Computed values

We ran HSE06 on Cr2TcSe4 (space group C2/m, No. 12) and found that its computed band gap E<sub>g</sub> is 0.00 eV.

We ran r²SCAN on cubic Sc<sub>3</sub>AsTe<sub>3</sub> (space group I4<sub>1</sub>32) and found that its theoretical density is 5.22 g/cm^3, its energy above the convex hull of competing phases is 22 meV atom⁻¹, its cohesive energy E<sub>c</sub> is 4.57 eV per atom and its D(E<sub>F</sub>) is 0.05 per eV per atom.

We ran mBJ on tetragonal Zn<sub>2</sub>GeTe<sub>4</sub> (space group I-4) and found that its computed minimum direct gap minus fundamental gap with the modified Becke–Johnson potential is 0.22 eV.

We ran r²SCAN on a neutral O vacancy (VO) in rhombohedral Sc<sub>2</sub>Zr<sub>5</sub>O<sub>13</sub> (space group R3) (under oxygen-rich conditions) and found that its formation energy is 5.45 eV.

When tetragonal ZnBeSe<sub>2</sub> (space group I-42d) is calculated with r²SCAN, the E<sub>form</sub> is -0.88 eV per atom.

When NaTbP2S6 (space group P-1) is calculated with r²SCAN, the theoretical density is 3.18 g/cm^3 and the energy above the convex hull of competing phases is -33 meV atom⁻¹.

We ran r²SCAN on FeSi-type TcSi and found that its volume is 13.4 Å³ per atom.

When rhombohedral Y<sub>2</sub>SiTe (space group R-3m) is calculated with r²SCAN, the compression modulus is 64 GPa.

We ran r²SCAN on scheelite-type CaMoO<sub>4</sub> (space group I4<sub>1</sub>/a) (spin-unpolarized) and found that its volume is 12.9 Å³ per atom. Experiment gives CaMoO4 (I41/a) a volume of 12.98 Å³/atom (diffraction).

We ran RPBE on the (001) surface of monoclinic Mg<sub>3</sub>Pd<sub>7</sub>As<sub>4</sub> (space group C2/m) and found that its RPBE-calculated oxygen adsorption energy ΔE_O* is 0.28 eV, its RPBE-calculated carbon adsorption energy ΔE_C* is 3.44 eV and its DFT-RPBE ΔΔE_ads(C − O) is 3.16 eV.

When the (11-21) surface of YRhSn (space group P-62m) is calculated with RPBE, the DFT-RPBE CO adsorption energy is -1.55 eV.

When the (0001) surface of hexagonal HfSn<sub>2</sub> (space group P6<sub>2</sub>22) is calculated with r²SCAN, the WF is 4.01 eV.

When the (100) surface of orthorhombic TiRu<sub>7</sub>O<sub>16</sub> (space group Immm) is calculated with r²SCAN, the adsorption energy of H<sub>2</sub>O calculated with the r²SCAN functional is -1.25 eV, the adsorption energy of NH<sub>3</sub> calculated with the r²SCAN functional is -1.72 eV and the r2SCAN adsorption energy difference (H<sub>2</sub>O minus NH<sub>3</sub>) is 0.475 eV.

When the (101) surface of orthorhombic FeNiSi (space group Pnma) is calculated with r²SCAN, the WF is 4.55 eV.

When trigonal Ba<sub>8</sub>Pt<sub>8</sub>CrTe<sub>7</sub>O<sub>48</sub> (space group P312) (spin-unpolarized) is calculated with r2SCANh, the volume is 15.2 Å³ per atom.

When Cu2CdSiTe2S2 (space group C2) is calculated with HSE06, the computed smallest direct gap is 1.66 eV, the computed band gap with SOC is 1.58 eV, the theoretical density is 5.18 g/cm^3 and the energy above the convex hull of competing phases is 54 meV atom⁻¹.

When rhombohedral Mg<sub>2</sub>P<sub>2</sub>Se<sub>6</sub> (space group R-3) is calculated with r2SCAN+rVV10, the theoretical density is 4.06 g/cm^3, the energy above the convex hull of competing phases is -94 meV atom⁻¹ and the cohesive energy E<sub>c</sub> is 3.42 eV per atom.

When BaBi2O6 (space group P-31m) is calculated with r²SCAN, the O vacancy formation energy E<sub>vac</sub> at the surface is -0.53 eV.

We ran r²SCAN on tetragonal Hf<sub>4</sub>TaRu<sub>5</sub> (space group P4/mmm) and found that its crystal elongation from the Wulff construction is 1.02, its flatness of the minimum-surface-energy crystal shape is 1, its surface area fraction of the dominant form on the equilibrium crystal shape is 39 %, its weighted surface energy of the Wulff shape is 2.45 J/m2, its formation energy ΔE<sub>f</sub> for a 5 nm crystallite is -0.436 eV per atom and its sphericity Ψ of the equilibrium particle shape is 0.94.

When the (100) surface of tetragonal Li<sub>2</sub>AlBO<sub>4</sub> (space group I-4) is calculated with r²SCAN, the γ<sub>surf</sub> is 1.14 J/m2.

We ran r2SCAN+rVV10 on B2 YZn (space group Pm-3m) and found that its theoretical density is 5.72 g/cm^3, its cohesive energy E<sub>c</sub> is 3.40 eV per atom and its D(E<sub>F</sub>) is 0.961 per eV per atom.

We ran r2SCAN, against HSE06's band edges on Cl on Se's site in ZnAlAsSe (space group R3m) and found that its donor level below the CBM is 0.06 eV, its acceptor charge transition level referenced to the VBM is 2.36 eV and its trap depth of the deepest defect level, relative to the nearest band edge is 0.06 eV.

We ran r²SCAN on the (041) surface of orthorhombic Hf<sub>4</sub>O (space group Cmce) and found that its γ<sub>surf</sub> is 1.99 J/m2.

When the (001) surface of Cu5Au6 (space group Immm) is calculated with RPBE, the WF is 4.70 eV.

We ran r²SCAN on a dilute solid solution of antimony in tetragonal Fe<sub>5</sub>Co<sub>4</sub> (space group I4/mmm) and found that its E<sub>sol</sub>(Sb) is 1.18 eV, its solution energy of Sb at the solubility limit is 1.26 eV and its Sb impurity relaxation volume Ω<sub>rel</sub> is 9.0 Å3.

When orthorhombic Ho<sub>8</sub>Cr<sub>7</sub>WO<sub>32</sub> (space group I222) is calculated with r2SCAN+U, the theoretical density is 6.26 g/cm^3 and the energy above the convex hull of competing phases is 24 meV atom⁻¹.

We ran r²SCAN on the (010) surface of triclinic Ag<sub>2</sub>Mo<sub>2</sub>O<sub>7</sub> (space group P-1) and found that its γ<sub>surf</sub> is 0.25 J/m2.

We ran HSE06 on triclinic TlLa<sub>2</sub>CuW<sub>4</sub>O<sub>16</sub> (space group P1) and found that its E<sub>form</sub> is -2.33 eV per atom.

When monoclinic Ag<sub>2</sub>Ga<sub>2</sub>Te<sub>3</sub>S (space group C2) is calculated with r2SCAN+rVV10, the theoretical density is 5.78 g/cm^3, the energy above the convex hull of competing phases is 20 meV atom⁻¹ and the cohesive energy E<sub>c</sub> is 3.24 eV per atom.

When the (213) surface of HfZn8Si7Sb16 (space group I-4) is calculated with r²SCAN (remark: may be polar), the γ<sub>surf</sub> is 0.64 J/m2.

We ran r²SCAN on Sc3Pd2Hg3 (space group P-62m) and found that its compression modulus is 96 GPa.

We ran r2SCAN, for its lowest face on monoclinic NiRhSb<sub>6</sub> (space group C2/m) and found that its surface energy γ is 0.64 J/m2 and its Φ is 4.71 eV.